LDA run on BaPI [#9], -1.2% (100) biaxial strain finished: theoretical Eg (direct) = 0.207 eV
PBE+D3(BJ) run on PbFCl-type BaFI, [110] axis strained by -2.25%, remaining dimensions unchanged finished: theoretical Eg (direct) = 4.076 eV
PBEsol run on CuAu-I ordered InGaAs2, +1% (001) biaxial strain finished: lattice strain Δd/d0 of the (001) planes = -1.025 %
PBE0 run on CuYTe2 [#156], +2.4% equibiaxial strain in (10-10), other strain components zero finished: theoretical Eg (direct) = 2.766 eV
PET-MAD-S 1.6 (machine-learned potential) run on Fe2LiNaP2 [#99], +1% (001) biaxial strain finished: mean atomic volume = 15.2 Å^3/atom
PET-MAD-S 1.6 (machine-learned potential) run on Ga2InAlSb4 [#115], -0.5% (100) biaxial strain finished: elastic strain energy = 0.489 meV/atom, average in-plane normal stress (+ tensile, − compressive) = -0.500 GPa
PBEsol run on Sn2TiZrS8, 2D sheet finished: ionization potential = 6.58 eV
PBE run on fluorite CaF2, +1.2% (001) biaxial strain finished: theoretical Eg (direct) = 7.481 eV; vs expt.: unstrained CaF2 (Fm-3m): smallest direct gap = 12.1 eV (far-UV reflectance)
PBE+U run on CsCrTe2O6 [P63mc] finished: mean atomic volume = 19.1 Å^3/atom
SevenNet-0 (machine-learned potential) run on Fe2CoNiB2 [Cm] finished: K0 = 201 GPa
PBE run on Ti8CN7 [#65], +3% (001) biaxial strain finished: mean atomic volume = 10.1 Å^3/atom
PET-MAD-S 1.6 (machine-learned potential) run on Nb2TaN3 [#155], -3% (0001) biaxial strain (remark: without LO-TO splitting) finished: highest phonon wavenumber at q = 0 (without LO–TO splitting) = 624 1/cm
LDA run on cubic K2SnCl6 [Fm-3m] finished: mean atomic volume = 25.0 Å^3/atom; vs expt.: volume = 27.64 Å³/atom (diffraction)
rVV10 run on Ge2C3 [#166], external pressure of 3 GPa finished: mean atomic volume = 11.3 Å^3/atom
non-SCC DFTB (tight binding) run on 4H-SiC (remark: without LO-TO splitting) finished: highest phonon wavenumber at q = 0 (without LO–TO splitting) = 800 1/cm; vs expt.: SiC (3C (zinc blende), F-43m): highest zone-centre phonon = 797.5 cm⁻¹ (292 K, FTIR reflectance)
PBE+U run on Fe2BaC2O7 [#63] finished: formation energy = -1.93 eV per atom
PBE run on PdCs2I2F4 [#12], -1.2% (010) biaxial strain finished: mean atomic volume = 31.1 Å^3/atom
PBE run on Hf2SnSiO8 [I-4m2] finished: mean atomic volume = 12.3 Å^3/atom
r2SCAN run on MnNa2F6 [#164] finished: magnetic moment = 0.33 μ_B/atom
CHGNet 0.3.0 (machine-learned potential) run on Al3Co [#221], uniaxially strained by +3% along [111] (remark: without LO-TO splitting) finished: highest phonon wavenumber at q = 0 (without LO–TO splitting) = 359 1/cm
SevenNet-0 (machine-learned potential) run on La2WO6 [P212121], -1% uniaxial strain along [010] finished: mean atomic volume = 15.3 Å^3/atom; vs expt.: unstrained La2WO6 (Pmn21): volume = 15.04 Å³/atom (298 K, diffraction)
PBEsol run on GeSi3 [#8], uniaxially strained by -1.5% along [100] (remark: doubtful: the gap is so narrow that the bands may be inverted) finished: orientationally averaged effective hole mass (harmonic average) = 0.203 m_0
PBEsol run on VTaN2 [#187] (remark: doubtful) finished: mean density of states in a window of roughly ±0.2 eV centred on EF = 0.089 states/eV per atom
HSE03 run on VMoO5, sheet, +2% uniaxial strain in its plane, at right angles to a shortest lattice vector (remark: doubtful) finished: magnetic moment = 0.14 μ_B/atom